Calculated properties

r2SCAN+U gives Ca2Ni3O8 [C2/m] a theoretical smallest direct gap of 1.44 eV.

HSE gives PdSSe [Cc, #9] a theoretical smallest direct gap of 1.96 eV. In the lab, PdSSe (alloy, Pbca) shows a band gap of 0.65 eV.

HSE gives AsLiSr [P6$_3$/mmc, #194] a theoretical smallest direct gap of 1.95 eV.

HSE gives Cl$_4$CsLu [P2/c, #13] a theoretical smallest direct gap of 6.67 eV.

HSE gives rhombohedral BaO6PbRaTe [R3] a theoretical smallest direct gap of 4.14 eV, a crystallographic density D$_x$ of 8.01 g cm⁻³ and an E$_{hull}$ (compound itself excluded from the hull) of 2 meV per atom.

HSEsol predicts that KPSn [R$\bar{3}$m, #166] has a theoretical smallest direct gap of 1.45 eV, a crystallographic density D$_x$ of 3.66 g cm⁻³ and an E$_{hull}$ (compound itself excluded from the hull) of 8 meV per atom.

HSE predicts that Cl$_6$Li$_2$Sn [P$\bar{3}$1c, #163] has a theoretical smallest direct gap of 4.19 eV.

r²SCAN predicts that CuMg4Ni2O8 [P-1] has a theoretical smallest direct gap of 0.51 eV.

HSE predicts that Tl2Lu2CdTe5 [P3m1] has a theoretical smallest direct gap of 1.92 eV and a crystallographic density D$_x$ of 7.28 g cm⁻³.

r2SCAN+rVV10 gives silver bismuth ditelluride [R3m, #160] a theoretical smallest direct gap of 0.98 eV. Measurements on AgBiTe2 (rocksalt (B1), Fm-3m) find a band gap of 0.3 eV.

HSE gives AlC$_2$NaO$_6$ [R$\bar{3}$, #148] a theoretical smallest direct gap of 7.45 eV.

HSE gives F$_5$FePd [Pnna, #52] a theoretical smallest direct gap of 3.97 eV.

HSE predicts that OsSbTa [F$\bar{4}$3m, #216] has a theoretical smallest direct gap of 2.35 eV.

HSE gives lanthanum copper oxytelluride [P4/nmm, #129] a theoretical smallest direct gap of 2.17 eV. When it is measured, the band gap is 2.31 eV (298 K, bulk sample).

r²SCAN predicts that Na$_2$Nb$_4$O$_{11}$ [C2/m, #12] has a theoretical smallest direct gap of 1.98 eV. In the lab, Na2Nb4O11 (C2/c) shows a band gap of 3.6 eV (powder).

HSE gives Y3BiS6 [C2/m] a theoretical smallest direct gap of 2.51 eV.

HSE predicts that NH4I7 [R3m] has a theoretical smallest direct gap of 2.04 eV.

HSE gives mercuric tungstate [C2/c, #15] a theoretical smallest direct gap of 4.21 eV, a crystallographic density D$_x$ of 8.86 g cm⁻³ and an E$_{hull}$ (compound itself excluded from the hull) of 9 meV per atom. Measurements on it find a density of 9.212 g/cm³ (monoclinic).

HSE predicts that AuSrTe$_3$Y [Cmcm, #63] has a theoretical smallest direct gap of 1.46 eV.

r²SCAN gives caesium tetrachloromercurate [Ama2, #40] a theoretical smallest direct gap of 3.60 eV.

r2SCAN+rVV10 gives orthorhombic Na2CoSe2 [Ibam, No. 72] a theoretical smallest direct gap of 1.42 eV.

HSE predicts that BaCaMo$_2$O$_8$ [P2/c, #13] has a theoretical smallest direct gap of 5.19 eV, a crystallographic density D$_x$ of 4.61 g cm⁻³ and an E$_{hull}$ (compound itself excluded from the hull) of 14 meV per atom.

HSE gives Cs$_2$O$_4$Sr [I$\bar{4}$2d, #122] a theoretical smallest direct gap of 4.44 eV.

HSE predicts that HfNaRbTe$_3$ [C2/c, #15] has a theoretical smallest direct gap of 1.80 eV.

r2SCAN+U predicts that MnNaO$_6$Si$_2$ [C2/c, #15] has a theoretical smallest direct gap of 1.33 eV.

r²SCAN predicts that AlO$_6$Sc$_3$ [R$\bar{3}$, #148] has a theoretical smallest direct gap of 5.04 eV.

HSE predicts that Sc2Se2IBr [Pmm2] has a theoretical smallest direct gap of 2.34 eV.

HSE gives Na$_2$S$_2$Zn [P4$_2$/mcm, #132] a theoretical smallest direct gap of 3.25 eV and a crystallographic density D$_x$ of 2.78 g cm⁻³.

HSE gives Br$_3$Cr$_2$I$_3$ [P1, #1] a theoretical smallest direct gap of 2.31 eV.

r2SCAN+U gives BaFe$_3$MnO$_7$ [Cc, #9] a theoretical smallest direct gap of 1.55 eV.

HSE predicts that Cu4TiTe4 [P-42m] has a theoretical smallest direct gap of 1.37 eV.

HSE gives AuK$_3$O$_3$Sn$_2$ [P$\bar{3}$m1, #164] a theoretical smallest direct gap of 1.82 eV.